PBE+D3(BJ) predicts that NbOI2 [C2] has a unit-cell parameter a of 15.15 Å, a cell parameter along the b axis of 3.892 Å, a unit cell dimension c of 7.511 Å, a theoretical density of 5.643 g cm⁻³, a ⟨dNN⟩ of 2.343 Å and a β angle of the conventional unit cell of 105.5 °. When it is measured, a = 15.113, b = 3.939, c = 7.528 Å (single crystal, 296 K, single-crystal X-ray diffraction, on the paper's own axes).